Task: estimate the PBE result for ordered MgS0.5Se0.5 (11-20) [#160] (t_film = 8.3 Å).
Answer: mean distance to the nearest neighbour 2.439 Å, distance between the film's outermost nuclei 6.732 Å and shortest distance between two atoms 2.376 Å

Q: What does PBE give for C16 Zr2Ni (101) (t_film = 4.1 Å)?
A: The mean distance to the nearest neighbour is 2.523 Å, the distance between the film's outermost nuclei is 2.458 Å and the shortest distance between two atoms is 2.449 Å.

Task: estimate the WC result for Ta2W2CN3 [#42].
Answer: computed band gap 0.00 eV

Q: What does PBE give for wolframite-type ScTaO4 (001) [#13] (t_film = 7.7 Å)?
A: The electron affinity is 3.47 eV.

Q: What does PBEsol give for ordered Ga0.5Sc0.5N (11-20) [#160] (t_film = 5.0 Å)?
A: The ionization energy is 4.31 eV.

Task: estimate the rev-vdW-DF2 result for a sheet of VOCl [#59] (1-layer slab).
Answer: density of states within about 0.2 eV of the Fermi level 0.791 states/eV per atom, spin polarisation near the Fermi level 100 % and largest spin moment on one atom 1.871 μB

Q: What does r2SCAN+rVV10 give for ordered Sn0.4Ge0.6 [#8]?
A: The density of states within about 0.4 eV of the Fermi level is 0.048 states/eV per atom.

Experiment gives TiO2 (P42/mnm) a volume of 10.41 Å³/atom (diffraction).
Task: estimate the optB88-vdW result for TiO2 [#137].
Answer: volume 10.0 Å³/atom